Computed values

1. indium sulfide (In$_{2}$S$_{3}$) in #167, (10$\bar{1}$0) biaxial strain, ε = +2%: r²SCAN calculated band gap 0.58 eV [experiment: unstrained In2S3 (β, I41/amd): band gap 2.1 eV (indirect)]
2. TiSSe, freestanding sheet, +2% in-plane biaxial strain: LDA calculated band gap 0.00 eV
3. Si8C7Ge in Pm, +1.5% uniaxial strain along [001]: PBE volume 11.6 Å³/atom
4. NaBiO2 in P4mm: HSE06@PBE calculated band gap 1.99 eV
5. InGa$_{2}$AsSb$_{2}$ in #119: PET-MAD-S 1.6 (machine-learned potential) formation energy -0.25 eV/atom
6. monoclinic zirconia, under 16 GPa: PBEsol calculated smallest direct gap 4.277 eV [experiment: ZrO2 (monoclinic, P21/c) at ambient pressure: smallest direct gap 5.3 eV (electron energy loss spectroscopy)]
7. cubic perovskite lanthanum aluminate, +3% strain applied along the [110] axis: PBE+D4 volume 11.0 Å³/atom [experiment: unstrained LaAlO3 (Pm-3m): volume 11.11 Å³/atom (diffraction)]
8. RhNiAl2 in P4/mmm, at 3 GPa: MACE-MPA-0 (machine-learned potential) (remark: without LO-TO splitting) highest zone-center phonon 381 cm-1